Computed values

DFT (r2SCAN) predicts that the 193Ir nuclear gamma resonance (NGR) spectrum of IrNi2Zn3 in P-3m1 has an Ir quadrupole splitting of -0.25 mm/s, a principal EFG component Vzz at the Ir site of -1.63 ×10²¹ V/m² and an asymmetry parameter of the electric field gradient at Ir of 0.00.

r²SCAN + spin-orbit coupling predicts that HfMnO6Sn in P4_2nm has an orbital moment per Mn atom (M ∥ c) of -0.016 μB.

DFT (r2SCAN) gives CuMnPt2 in I4/mmm a principal EFG component Vzz at the Pt site of 12.1 ×10²¹ V/m² and an asymmetry parameter of the electric field gradient at Pt of 0.09.

r²SCAN+rVV10 predicts that BrCl3Cs2Hg in Immm has an absolute value of eQV_zz/h at the mercury nucleus of 76.6 MHz and a highest ν_NQR(Hg) of 39.0 MHz.

r²SCAN + spin-orbit coupling predicts that CuNi2Pt in I-4m2 has an orbital moment per Pt atom (M ∥ c) of 0.086 μB, an orbital moment per Cu atom (M ∥ c) of -0.001 μB, a Pt orbital magnetic moment (spin quantization axis along [110]) of 0.103 μB and a Cu orbital magnetic moment (spin quantization axis along [110]) of -0.005 μB.

Experiment gives Ba0.6Sr0.4TiO3 (alloy, Pm-3m) a smallest direct gap of 3.55 eV (film, optical transmission). G0W0 from r²SCAN, plus r²SCAN's shift by spin-orbit coupling gives Ba3Sr2Ti5O15 in C2/m (on the r2SCAN structure) a calculated minimum direct energy gap of 3.37 eV.

r²SCAN+U shifted to the HSE06 gap predicts that CoO8Pu2Zn in Cmmm has a direct contribution to the absorption coefficient at 589 nm of 41 per μm.

r²SCAN with HSE06 band edges predicts that a Co-on-C substitution (CoC) in CN4Si2 in Aea2 (Δμ from equilibrium with the host's decomposition products) has a formation energy E_f of the defect with charge 0 for a Fermi level at the top of the valence band of 4.41 eV, a formation energy E_f of the defect with charge -1 for a Fermi level at the top of the valence band of 7.53 eV, a formation energy E_f of the defect with charge -2 for a Fermi level at the top of the valence band of 11.30 eV and a formation energy E_f of the defect with charge -3 for a Fermi level at the top of the valence band of 16.20 eV.

DFT (r2SCAN) gives AuMg3Rh2 in P4/mmm a principal EFG component Vzz at the Au site of -22.4 ×10²¹ V/m², an asymmetry parameter of the electric field gradient at Au of 0.00, an absolute value of eQV_zz/h at the gold nucleus of 296 MHz and a highest ν_NQR(Au) of 148 MHz.

HSE06 + spin-orbit coupling predicts that hole carriers in AgPSe3 in C2/m has an absolute Seebeck coefficient S(T = 600 K) at doping level N = 1e+18 cm⁻³ of 718 μV K⁻¹, an absolute Seebeck coefficient S(T = 600 K) at doping level N = 1e+19 cm⁻³ of 520 μV K⁻¹, an absolute Seebeck coefficient S(T = 600 K) at doping level N = 1e+20 cm⁻³ of 323 μV K⁻¹ and an absolute Seebeck coefficient S(T = 600 K) at doping level N = 1e+21 cm⁻³ of 138 μV K⁻¹.

DFT (r2SCAN) gives the 99Ru nuclear gamma resonance (NGR) spectrum of La2RuSr in P-3m1 a ruthenium isomer shift referenced to metallic ruthenium of 0.32 mm/s, a Mössbauer quadrupole coupling of ruthenium of -0.30 mm/s, a principal EFG component Vzz at the Ru site of -3.90 ×10²¹ V/m² and an asymmetry parameter of the electric field gradient at Ru of 0.00.

DFT (r2SCAN) predicts that MgMn5O8 in I-4m2 has a ΘCW of -346 K.